[RPA] aragonite-type strontium carbonate, on the r2SCAN structure: cohesive energy = 5.67 eV per atom
[r2SCAN] LaCoGe3 (I4mm, #107): cohesive energy = 4.63 eV per atom
[r2SCAN] Ruddlesden–Popper Sr3Ti2O7 (I4/mmm): cohesive energy = 6.27 eV per atom
[r2SCAN] KInSe2 (C2/c, #15): cohesive energy = 3.19 eV per atom
[r2SCAN] defect chalcopyrite HgIn2Te4 (I-4, #82): cohesive energy = 2.45 eV per atom
[r2SCAN] D019 lanthanum trialuminide: cohesive energy = 4.17 eV per atom
[r2SCAN] RbSn2Br5 (I4/mcm, #140): cohesive energy = 2.90 eV per atom
[r2SCAN] Co2FeGa (Fm-3m): cohesive energy = 4.49 eV per atom
[r2SCAN] C-type lanthanum sesquioxide: cohesive energy = 6.96 eV per atom; vs measured: La2O3 (P-3m1): cohesive energy = 7.03 eV per atom (with the zero-point motion left in, extrapolated to 0 K, from enthalpies of formation and atomisation)
[r2SCAN] m-lithium zirconium oxide: cohesive energy = 5.84 eV per atom
[r2SCAN+rVV10] manganous sulfate (Cmcm, #63): cohesive energy = 4.76 eV per atom
[r2SCAN+rVV10] Zn2Mo3O8 (P63mc, #186): cohesive energy = 5.44 eV per atom
[r2SCAN+rVV10] Rb (Im-3m): cohesive energy = 0.83 eV per atom; vs measured: cohesive energy = 19.5 kcal/mol (bcc, heat of sublimation)
[r2SCAN] zircon-type lutetium(III) phosphate: cohesive energy = 6.44 eV per atom
[r2SCAN] CoGa3 (P42/mnm, #136): cohesive energy = 3.50 eV per atom
[r2SCAN] potassium metaborate (R-3c, #167): cohesive energy = 5.65 eV per atom
[r2SCAN+rVV10] half-Heusler MnPtSn: cohesive energy = 4.89 eV per atom
[RPA] disodium sulfite (P-3, #147), on the r2SCAN structure: cohesive energy = 3.86 eV per atom; vs measured: cohesive energy = 2364 kJ/mol (enthalpy of atomisation at 298 K)
[r2SCAN] CsCl-type ZrIr: cohesive energy = 7.25 eV per atom
[r2SCAN+rVV10] C14 YOs2 (P63/mmc): cohesive energy = 7.49 eV per atom
[r2SCAN] CaMg2 (P63/mmc): cohesive energy = 1.97 eV per atom
[diffusion Monte Carlo] tetragonal strontium tungsten oxide, on the r2SCAN structure: cohesive energy = 6.30 eV per atom
[r2SCAN+rVV10] Ba2B6O9(OH)4 (P21, #4): cohesive energy = 6.02 eV per atom
[r2SCAN] M'-YTaO4 (P2/c): cohesive energy = 7.44 eV per atom